Experimentally, BAs (F-43m) has a volume of 13.63 Å³/atom (diffraction). At the GFN1-xTB (tight binding) level, cubic BAs shows an atomic volume of 13 Å^3/atom.

At the BEEF-vdW level, BaScPt2Zn in I-4m2, No. 119 shows an atomic volume of 23 Å^3/atom.

At the r2SCAN meta-GGA level, AgCuIn2Se4 in I-4, No. 82 shows an atomic volume of 26 Å^3/atom.

At the MACE-MPA-0 (machine-learned potential) level, LaZnGe2Si in I4mm shows an atomic volume of 21 Å^3/atom.

At the OFR2 level, TiIrCoIn in F-43m, No. 216 shows an atomic volume of 15 Å^3/atom.

According to DFT-LDA, Sc2MgSi2 in P4/mbm, No. 127 has an atomic volume of 18 Å^3/atom.

At the DFT-LDA level, H3OBr in R3m, No. 160 (remark: doubtful: it relaxed to a cell whose proportions differ from the given one's by over 8%) shows an atomic volume of 12 Å^3/atom.

At the DFT (PBEsol) level, SnGeSi8 in Cm, No. 8 shows an atomic volume of 21 Å^3/atom.